Computed values

HSE06 predicts that the (010) surface of LiSrAs (Pnma) (9.0 Å film) has a calculated minimum direct energy gap of 1.541 eV. HISS predicts that a (11-20) slab of rhombohedral Ga4InP5 (R3m) (7.8 Å film) has a calculated minimum direct energy gap of 2.645 eV. PBEsol predicts that the (010) surface of Ag2CdGeSeTe3 (Cm) (4.4 Å film) has a calculated minimum direct energy gap of 1.192 eV. r2SCAN predicts that a (010) slab of monoclinic HgCd2Te3 (Cc) (20.7 Å film) has a calculated minimum direct energy gap of 1.006 eV. HSE06 predicts that a (10-10)-oriented slab of Na3Ba3As2Bi (about 7 Å thick (on the ordered crystal's own axes), with Sr for the outermost Ba) has a calculated minimum direct energy gap of 0.472 eV. HSE06 gives In2W3O12 (Pbcn) a calculated minimum direct energy gap of 6.247 eV. HSE06 predicts that a (001) slab of monoclinic GaBi3O6 (P21/c) (16.2 Å film) has a calculated minimum direct energy gap of 3.069 eV. HSE06 gives a (100) slab of orthorhombic SnPb2S3 (Immm) (8.3 Å film) a calculated minimum direct energy gap of 1.860 eV. PBEsol predicts that monoclinic Tl3Na2Br5 (C2/m) has a calculated minimum direct energy gap of 2.672 eV. HSE06 predicts that a (001) slab of monoclinic Ge5Si (P21) (11.8 Å film, hydrogen-capped) has a calculated minimum direct energy gap of 1.589 eV. HSE06 gives a (11-20) slab of rhombohedral Zn3Cd2S2Te3 (R3m) (6.3 Å film) a calculated minimum direct energy gap of 2.510 eV. HSE06 predicts that a (11-20) slab of trigonal MoCsTeO6 (P312) (10.7 Å film) has a calculated minimum direct energy gap of 3.821 eV. Measurements on CdI2 (P63mc) find a smallest direct gap of 3.8 eV (at an unstated temperature, by optical reflectivity, on a single crystal). HSE06+D3 gives a two-dimensional crystal of rhombohedral CdI2 (R-3m) (4 layers) a calculated minimum direct energy gap of 3.529 eV. HSE06 gives tetragonal NbNaK2Se4 (I-42m) a calculated minimum direct energy gap of 2.386 eV. PBEsol gives BaScAuS3 (Cmcm) a calculated minimum direct energy gap of 1.191 eV. HSE06 gives AuCuF6 (R-3) (remark: doubtful) a calculated minimum direct energy gap of 0.792 eV. HSE06 predicts that a (010) slab of orthorhombic Sb4SeTe5 (Imm2) (12.3 Å film) has a calculated minimum direct energy gap of 0.237 eV. r2SCAN+D4 gives monoclinic AlCdAgTe3 (Cm) a calculated minimum direct energy gap of 0.963 eV. PBEsol+D3(BJ) gives the (11-20) surface of InGaAlAs3 (P3m1) (10.3 Å film) a calculated minimum direct energy gap of 1.096 eV. HSE06 predicts that the (010) surface of Be2CdSe3 (Fdd2) (11.6 Å film) has a calculated minimum direct energy gap of 3.354 eV. HSE06 gives tetragonal AuCuCs2Cl6 (I4/mmm) a calculated minimum direct energy gap of 1.570 eV and a harmonic average of the effective mass of holes over crystal directions of 0.611 m_0. HSE06 gives trigonal TlPbCsCl6 (P312) a calculated minimum direct energy gap of 3.374 eV. HISS+SOC gives a (110) slab of orthorhombic ZrCuTlSe3 (Cmcm) (3.7 Å film) a calculated minimum direct energy gap of 1.215 eV. In the lab, bulk BiOBr (P4/nmm) shows a smallest direct gap of 3.0 eV (293 K, optical absorption). LDA predicts that a two-dimensional crystal of PbFCl-type BiOBr (3 layers) has a calculated minimum direct energy gap of 2.372 eV.